Simulation summary

Na3LuF6 (space group P-31c) / DFT-r2SCAN / ΔEf -3.50 eV per atom
PbV2O6 (lead(II) metavanadate) (space group Cc), spin-paired calculation / DFT-r2SCAN / ΔEf -2.26 eV per atom [measured: PbV2O6 (Pnma): formation enthalpy = -1842 kJ/mol (room-temperature solution calorimetry)]
Gd2Pd2Pt5 (space group C2/m) / DFT-r2SCAN / ΔEf -0.87 eV per atom
HgIBr (mercuric bromoiodide) (space group Cm) / r2SCAN+D4 / ΔEf -0.44 eV per atom
PtXeF8 (space group P-1) / r2SCAN+D4 / ΔEf -1.06 eV per atom
KAgS2 (space group P4/mbm) / HSEsol / ΔEf -0.45 eV per atom
Li3Ag2Sb (space group P-62m) / DFT-r2SCAN / ΔEf -0.23 eV per atom
Ba3SrTa2O9 (space group P6_3/mmc) / DFT-r2SCAN / ΔEf -3.26 eV per atom
LiMnWCl6 (space group P312) / r2SCAN+U / ΔEf -1.49 eV per atom
Nb2I5Br3 (space group P1) / r2SCAN+D4 / ΔEf -0.76 eV per atom
NaLiLa2S4 (space group R-3m) / r2SCAN+rVV10 / ΔEf -2.11 eV per atom
RuSb2Te (space group Immm) / DFT-r2SCAN / ΔEf -0.26 eV per atom
CsAgF4 (caesium tetrafluoroargentate(III)) (space group I4/mcm) / r2SCAN+rVV10 / ΔEf -1.93 eV per atom
VPO4·H2O (space group C2/c) / r2SCAN+U+rVV10 / ΔEf -2.10 eV per atom
NaSiH3 (silylsodium) (space group Pnma) / DFT-r2SCAN / ΔEf -0.09 eV per atom
CsTl2LuF6 (space group Pc) / DFT-PBE / ΔEf -2.88 eV per atom
Ni2MnSe3 (space group P6_3/mmc) / r2SCAN+rVV10 / ΔEf -0.55 eV per atom
CrGeO3 (space group P2_1/c) / r2SCAN+U / ΔEf -1.71 eV per atom
LuMg3 (space group Pm-3m) / DFT-r2SCAN / ΔEf -0.01 eV per atom
LaZrGe3 (space group P6_3/mmc) / DFT-r2SCAN / ΔEf -0.81 eV per atom
vacancy-ordered double perovskite Cs2PbCl6 (space group Fm-3m) / DFT-PBE / ΔEf -1.39 eV per atom
LiOH·2H2O (space group P1) / DFT-r2SCAN / ΔEf -1.22 eV per atom
TiOsSi (space group P-62m) / DFT-r2SCAN / ΔEf -0.77 eV per atom
Sc(BF4)F2 (space group I-4) / DFT-r2SCAN / ΔEf -3.58 eV per atom
Rb3CeF6 (space group Fm-3m) / DFT-r2SCAN / ΔEf -3.42 eV per atom
Hf2Br6Cl (space group C2/m) / r2SCAN+rVV10 / ΔEf -1.60 eV per atom
ZnP2O6 (zinc metaphosphate) (space group C2/c) / PBE0 / ΔEf -2.15 eV per atom [measured: ZnP2O6 (phase not stated): formation enthalpy = -497.9 kcal/mol (single crystal, 298.15 K)]
BaNi2Si2 (space group Cmcm) / DFT-r2SCAN / ΔEf -0.59 eV per atom
LaAl2(BO3)3 (space group P321) / DFT-r2SCAN / ΔEf -3.06 eV per atom
Na6Hg5O8 (space group C2/m) / DFT-r2SCAN / ΔEf -1.02 eV per atom
FeF3 (space group Pm-3m) / r2SCAN+U / ΔEf -2.63 eV per atom [measured: FeF3 (R-3c): formation enthalpy = -1042 kJ/mol (298 K)]
V2CN (space group P4/mmm), spin-paired calculation / DFT-r2SCAN / ΔEf -0.85 eV per atom